Simulation summary

Formula & Space group & Case & Method & Remark & Result & measured \\
\hline
rutile O$_{2}$Rh & - & (100)-oriented surface, 4.5 Å thin film & DFT-PBEsol & - & work function 6.26 eV & - \\
NTa & - & (10-10) surface slab, roughly 8 Å in thickness, outermost Ta sites occupied by W & DFT-PBEsol & - & density of states within about 0.2 eV of the Fermi level 0.749 states/eV per atom & - \\
CdO & Imm2, No. 44 & neutral interstitial Cu (Cu$_{i}$), biaxially strained by -1% in the (110) plane, supercell of 32 atoms, oxygen-rich & MACE-MPA-0 (machine-learned potential) & - & defect formation energy 1.09 eV & - \\
Ga$_{4}$InP$_{5}$ & Imm2, No. 44 & neutral vacant Ga site (Va$_{Ga}$) (site 1 of 2), 30 atoms/cell & DFT-PBE & - & net spin moment of the cell 1.088 μB; largest spin moment on one atom 0.147 μB & - \\
STeZn$_{2}$ & R3m, No. 160 & (11-20)-oriented surface, 4.0 Å thin film & DFT-PBEsol & - & electron affinity 3.08 eV & - \\
As$_{2}$BeSn & R3m, No. 160 & (11-20)-oriented surface, 6.0 Å thin film & DFT (LDA) & doubtful: it includes the strain energy of another functional's geometry & surface energy 0.82 J/m2 & - \\
As$_{4}$Co$_{3}$Ni$_{3}$P$_{2}$ & Cm, No. 8 & neutral antisite Ni on the As sublattice (Ni$_{As}$) (site 3 of 4), 24 atoms/cell & DFT-r2SCAN & - & density of states within about 0.4 eV of the Fermi level 0.535 states/eV per atom & - \\
HfTi2N3 & P-3m1 & Sn substituting for Hf, 1 in 4 & DFT-PBE & - & density of states within about 0.4 eV of the Fermi level 0.384 states/eV per atom & - \\
As₄GeSiZn₂ & I4̄ & neutral As vacancy defect (Vac_As), 40 atoms/cell & DFT-r2SCAN & - & mean outward shift of the defect site's first shell of neighbours 0.013 Å; largest shift of a host atom 0.406 Å & - \\
α-cristobalite-like CO$_{2}$ & P4$_{1}$2$_{1}$2, No. 92 & (001)-oriented surface, 4.2 Å thin film & DFT (LDA) & - & ionization energy 9.29 eV & - \\
Ga$_{5}$P$_{4}$Sb & I-4m2, No. 119 & - & DFT-PBEsol & - & elastic constant C13 53.78 GPa; elastic constant C33 119.8 GPa; elastic constant C44 57.37 GPa & - \\
CoCuNi & I4mm, No. 107 & (110)-oriented surface, 8.7 Å thin film & DFT-PBEsol & - & surface energy 2.48 J/m2 & - \\
Pd2InSb & - & (100) film, about 8 Å thick (on the ordered crystal's own axes) & WC & - & work function 4.55 eV & - \\
AlAs & Pa-3, No. 205 & - & DFT-r2SCAN & - & computed smallest direct gap 0.787 eV & AlAs (zinc blende, F-43m): smallest direct gap 2.9 eV (photoresponse of surface barrier contact) \\
alpha-cristobalite GeO$_{2}$ & - & Sb substitutional on Ge (Sb$_{Ge}$), substitution level 1/8 & DFT-PBE & - & substitution energy 2.72 eV & - \\
Al$_{3}$CuLa & I4mm, No. 107 & (100)-oriented surface, 6.5 Å thin film & DFT-PBEsol & - & density of states within about 0.2 eV of the Fermi level 0.643 states/eV per atom & - \\